Computed values

With SevenNet-l3i5 (machine-learned potential), we obtain for Hf₃V₂N₅ in Immm a shear modulus (VRH average) of 85.09 GPa, a Young's modulus E in the Hill approximation of 229.1 GPa, a Poisson's ratio (Voigt–Reuss–Hill average) of 0.346, a polycrystalline longitudinal elastic wave velocity vl of 5.752 km s⁻¹, a transverse elastic wave velocity in the polycrystal of 2.789 km s⁻¹ and an elastic Debye temperature θD of 422.9 K.
Calculations on CaHfO₂I₂ in P4mm (at 2 GPa) with r²SCAN yield a calculated band gap of 1.46 eV.
Calculations on ZrTaNb₂N₄ in Pmm2 (+1.2% biaxial strain in the (001) plane) with GGA-PBEsol yield a cell volume per atom of 10.9 A^3/atom.
With PET-MAD-S 1.6 (machine-learned potential), we obtain for Nb₄CN₃ in P3̄m1 a shear modulus (VRH average) of 186.6 GPa, a Young's modulus E in the Hill approximation of 454.1 GPa, a c11 of 517.0 GPa, a c12 of 192.0 GPa, a c13 of 87.26 GPa and a c33 of 637.1 GPa.
Calculations on Pb2HfO4 in I4/mmm (at 4 GPa) with PET-OMAD-S (machine-learned potential) yield a cell volume per atom of 14.8 A^3/atom.
Calculations on TaZrCN in P3m1 (-1.2% uniaxial strain along [1-100]) with GGA-PBEsol yield a cell volume per atom of 11.6 A^3/atom.
Calculations on delta-HfN with LAK yield an electronic density of states near the Fermi level (within about 0.2 eV) of 0.302 states/eV per atom, a ⟨vF⟩ of 10.95 10⁵ m/s, a shear modulus (VRH average) of 158.8 GPa, a Young's modulus E in the Hill approximation of 400.0 GPa, a c11 of 593.0 GPa and a c12 of 118.4 GPa. Measurements on HfN (Fm-3m) find a shear modulus of 141 GPa (isotropic average), a Young's modulus of 411 GPa (rock salt), a C11 of 679 GPa (rock salt) and a C12 of 119 GPa (295 K, neutron scattering).
With HSE06@PBE, we obtain for Zn₂HfSnO₆ in R3 (at 4 GPa) a calculated direct band gap of 4.721 eV.
Calculations on cuprite (Cu₂O) with GGA-PBEsol (remark: without LO-TO splitting) yield a maximum zone-center phonon frequency (no LO-TO splitting) of 654 cm-1. Measurements on it find a highest zone-centre phonon of 605 cm⁻¹ (cuprite, single crystal, infrared reflectance with Kramers-Kronig transformation).
With PET-MAD-S 1.6 (machine-learned potential), we obtain for Hg2Zn3SeTe4 in Imm2 a cell volume per atom of 30.0 A^3/atom.
With GGA-PBE, we obtain for NaCl-type CaSe a static εr of 12.5. In experiments on it, the static permittivity is 7.8.
Calculations on cubic perovskite BaTiO₃ (+3.6% shear strain between [110] and [001]) with LDA (remark: doubtful) yield a direction-averaged hole mass mh (harmonic mean) of 1.111 m₀.
With GGA-PBEsol, we obtain for MnBiS₂Cl in C2/m (+3% biaxial strain in the (001) plane, other dimensions held) a direction-averaged hole mass mh (harmonic mean) of 0.574 m₀, a maximum site-projected spin moment of 4.280 μB, an E(ε) − E(0) of 11.90 meV/atom and a mean biaxial stress (tension positive) of 2.992 GPa.
Calculations on ordered Mg₀.₂₅Zn₀.₇₅O in Cm with PW91 yield a me* of 0.21 m₀.
With LDA, we obtain for GeTi₂O₆ in C222 a calculated band gap of 3.60 eV.
Calculations on Sr₂ZrSnO₆ in P4/mcc with LDA (remark: doubtful) yield a direction-averaged hole mass mh (harmonic mean) of 2.354 m₀.